Task: estimate the SevenNet-l3i5 (machine-learned potential) result for wurtzite HgTe (biaxial ε∥ = -1.2%, (11-20) plane) (remark: without LO-TO splitting).
Answer: top zone-centre optical mode 128 cm-1
Experimentally, HgTe (zinc blende, F-43m) has a highest zone-centre phonon of 116 cm⁻¹ (film, 1.5 K, resonant Raman scattering).

Q: What does PBE0@PBE give for a sheet of MoSe2 (on the lattice of MoS2)?
A: The calculated energy gap is 2.5 eV.

Task: estimate the GGA-PBEsol result for Al3As2Sb in P3m1, trigonal.
Answer: calculated energy gap 0.6 eV

Q: What does GGA-PBEsol give for gamma-P3N5 in Imm2, orthorhombic (external pressure of 6 GPa)?
A: The lattice parameter a is 2.604 angstrom, the b-axis length is 12.69 angstrom, the lattice parameter c is 4.299 angstrom, the calculated density is 3.811 g cm⁻³, the average nearest-neighbor distance is 1.660 angstrom and the shortest bond length from P to its first coordination sphere is 1.581 angstrom.
In experiments on P3N5 (Imm2), a = 2.613 Å (powder XRD, on the paper's own axes). In experiments on P3N5 (γ, Imm2) at ambient pressure, the density is 3.65 g/cm³.

Task: estimate the r²SCAN result for the Ni-Au compound Ni3Au in Pm-3m, cubic.
Answer: average DOS within approximately ±0.2 eV of the Fermi level 1.393 states/eV per atom, mean Fermi velocity ⟨vF⟩ 2.541 10⁵ m/s, spin polarisation in the vicinity of the Fermi level -78.73 % and max. atomic spin moment ms 0.771 Bohr magnetons

Q: What does PET-OMat-S (machine-learned potential) give for rock-salt ScP in Fm-3m?
A: The mean atomic volume is 19 Å³/atom.
In experiments on ScP (Fm-3m), the volume is 18.74 Å³/atom (diffraction).

Task: estimate the HSE result for Y2Al3BN6 in P3m1, trigonal.
Answer: calculated smallest valence-to-conduction band gap at the same k-point 2.740 eV

Q: What does r²SCAN give for InAl5N5P in P3m1, trigonal?
A: The average DOS within approximately ±0.4 eV of the Fermi level is 0.040 states/eV per atom.